* cubic O3SrTi in No. 221: rev-vdW-DF2 (remark: without LO-TO splitting) highest Γ-point phonon frequency 508 cm⁻¹ [expt.: highest zone-centre phonon 546 cm⁻¹ (cubic perovskite, earlier experimental reports)]
* HfN7Ti4V2 in No. 160: PET-OMat-S (machine-learned potential) (remark: without LO-TO splitting) highest Γ-point phonon frequency 583 cm⁻¹
* Ba2NbO6Ti in No. 123: PBEsol (remark: without LO-TO splitting) highest Γ-point phonon frequency 670 cm⁻¹
* As4In6PSb in No. 6: PET-OMAD-S+D3(BJ) (machine-learned potential) (remark: without LO-TO splitting) highest Γ-point phonon frequency 317 cm⁻¹